Computed values

crystal & space group & system & theory & remark & result & observed \\
\hline
YCo4Ge6 (yttrium cobalt germanide) & I-42m, no. 121 & - & DFT-PBE & - & lattice constant a 6.294 Å; lattice parameter c 8.589 Å & - \\
ScGa2AlO6 (scandium gallium aluminum oxide) & R3, no. 146 & - & MACE-MPA-0+D3(BJ) (machine-learned potential) & without LO-TO splitting & highest Γ-point phonon frequency 677 1/cm & - \\
MgCdZn4O6 (magnesium cadmium zinc oxide) & Cm, no. 8 & uniaxial strain ε = -0.8% along [010] & DFT-PBE & - & lattice constant a 17.56 Å; unit cell dimension b 3.311 Å; lattice parameter c 5.374 Å; ρ 5.254 g cm⁻³; mean distance to the closest neighbouring atom 2.008 Å; shortest Mg–neighbor distance in the first coordination shell 1.947 Å & - \\
HfTa5C6 (hafnium tantalum carbide) & C2/m, no. 12 & shear strain of +0.75% between the [010] and [001] directions & DFT-PBE & - & mean distance to the closest neighbouring atom 2.236 Å; shortest Hf–neighbor distance in the first coordination shell 2.278 Å; maximum first-shell Hf–neighbour separation r_max 2.288 Å & - \\
SiO2 & C2, no. 5 & - & MACE-MPA-0 (machine-learned potential) & - & average volume per atom 17.5 Å3/atom & SiO2 (P3221): volume = 12.55 Å³/atom (diffraction) \\
Au-Pd-In compound Au2PdIn & Pmmm, no. 47 & - & DFT-PBE & - & ΔEf -0.28 eV per atom & - \\
PtPd2NiSi4 & Pm & +0.8% biaxial strain in the (100) plane & DFT-PBE & - & average volume per atom 14.6 Å3/atom & - \\
CaZnO2 (calcium zinc oxide) & P3m1, no. 156 & -4.5% biaxial (11-20) strain at constant perpendicular cell length & DFT (LDA) & - & E_strain 45.20 meV per atom; direction-averaged in-plane stress σip (positive for tension) -12.07 GPa & - \\
ordered Sn0.25Si0.75O2 & R3m, no. 160 & - & DFT (r2SCAN) & - & ΔEf -2.52 eV per atom & - \\
Ag4TeO5 & P-1, no. 2 & - & revPBE+D3(BJ) & doubtful: it includes the strain energy of another functional's geometry & ΔEf -0.36 eV per atom & - \\
WMoS2Se2 & P3m1, no. 156 & under an applied pressure of 0.5 GPa & PBE+D3(BJ) & - & calculated energy gap 0.70 eV & WMoS2Se2 (alloy, P63/mmc): optical gap = 1.74 eV (nanostructure, UV-Vis absorbance) \\
GeSe2 & - & free-standing 2D crystal, biaxial in-plane strain ε = +3.2% & DFT-PBEsol & - & mean distance to the closest neighbouring atom 2.587 Å; vertical distance between the top and bottom atoms 2.961 Å; shortest Se–neighbor distance in the first coordination shell 2.587 Å; maximum first-shell Se–neighbour separation r_max 2.587 Å & - \\